Calculated properties

Hf2VS3Te3 (Cm)
functional: rev-vdW-DF2
remark: doubtful
density ρ: 6.816 g/cm³
nearest-neighbor distance averaged over all atoms: 2.566 Å
lattice parameter a: 18.84 Å
b: 3.621 Å
c lattice constant: 6.334 Å
β (conventional cell): 90.07 deg

spinel Sc2MnS4, [001] axis strained uniaxially by +1.6%
functional: DFT (PBE)
density ρ: 3.031 g/cm³
nearest-neighbor distance averaged over all atoms: 2.461 Å
shortest Sc–X distance (X in the first shell): 2.587 Å
longest Sc bond length in the first coordination shell: 2.602 Å
average lateral strain: -0.585 %
measured: unstrained Sc2MnS4 (spinel, Fd-3m): density 3.03 g/cm³ (X-ray density, X-ray diffraction)

trigonal ordered SnReSe0.5Te3.5 (P3m1)
functional: rVV10
density ρ: 7.562 g/cm³
nearest-neighbor distance averaged over all atoms: 2.899 Å
lattice parameter a: 3.740 Å
c lattice constant: 28.67 Å
mean Sn-site bond distance (CN = 6): 3.108 Å

tetragonal Ba4Zr3SnO12 (P4/mmm)
functional: r2SCAN meta-GGA
density ρ: 6.410 g/cm³
nearest-neighbor distance averaged over all atoms: 2.257 Å
lattice parameter a: 4.194 Å
c lattice constant: 16.70 Å
mean Sn-site bond distance (CN = 6): 2.078 Å

HfNbTi2O8 (P422)
functional: DFT (PBEsol)
remark: doubtful: the cells may differ in a second way, such as a distortion that only some of them made, so their differences needn't come from the stated change
density ρ: 6.793 g/cm³
nearest-neighbor distance averaged over all atoms: 1.924 Å
shortest Nb–X distance (X in the first shell): 2.138 Å
longest Nb bond length in the first coordination shell: 2.138 Å

cubic K2TeBr6
functional: DFT (PBE)
density ρ: 3.460 g/cm³
nearest-neighbor distance averaged over all atoms: 2.983 Å
lattice parameter a: 10.96 Å
mean Te-site bond distance (CN = 6): 2.729 Å
measured: a = 10.746 Å (diffraction)

HfSi4C5 (R3m)
functional: DFT (PBEsol)
density ρ: 5.140 g/cm³
nearest-neighbor distance averaged over all atoms: 1.915 Å
lattice parameter a: 3.152 Å
c lattice constant: 39.52 Å
mean Hf-site bond distance (CN = 4): 2.101 Å

Mg2InGaO5 (P63/mmc)
functional: DFT (PBE)
density ρ: 4.758 g/cm³
nearest-neighbor distance averaged over all atoms: 1.996 Å
lattice parameter a: 3.376 Å
c lattice constant: 22.15 Å
mean Mg-site bond distance (CN = 4): 2.006 Å

orthorhombic MnCo6 (Cmcm)
functional: DFT (PBEsol)
remark: doubtful
density ρ: 9.157 g/cm³
nearest-neighbor distance averaged over all atoms: 2.257 Å
lattice parameter a: 6.729 Å
b: 5.653 Å
c lattice constant: 7.791 Å
mean Mn-site bond distance (CN = 10): 2.297 Å

Mg2HgZn2O5 (R3m)
functional: DFT (PBE)
density ρ: 5.742 g/cm³
nearest-neighbor distance averaged over all atoms: 2.011 Å
lattice parameter a: 3.319 Å
c lattice constant: 41.82 Å
mean Hg-site bond distance (CN = 4): 2.271 Å

Na3Bi2PS6 (P-3m1)
functional: DFT (PBE)
density ρ: 4.341 g/cm³
nearest-neighbor distance averaged over all atoms: 2.790 Å
lattice parameter a: 3.932 Å
c lattice constant: 20.29 Å
mean Na-site bond distance (CN = 6): 2.920 Å

monoclinic LiAlAs2O7 (C2)
functional: DFT (PBEsol)
density ρ: 4.093 g/cm³
nearest-neighbor distance averaged over all atoms: 1.738 Å
lattice parameter a: 6.586 Å
b: 8.048 Å
c lattice constant: 4.669 Å
β (conventional cell): 104.1 deg
measured: a = 6.583, b = 8.007, c = 4.635 Å (single crystal, 293 K, single-crystal X-ray diffraction, on the paper's own axes); LiAlAs2O7 (monoclinic): density 4.146 g/cm³ (calculated from lattice parameters, X-ray)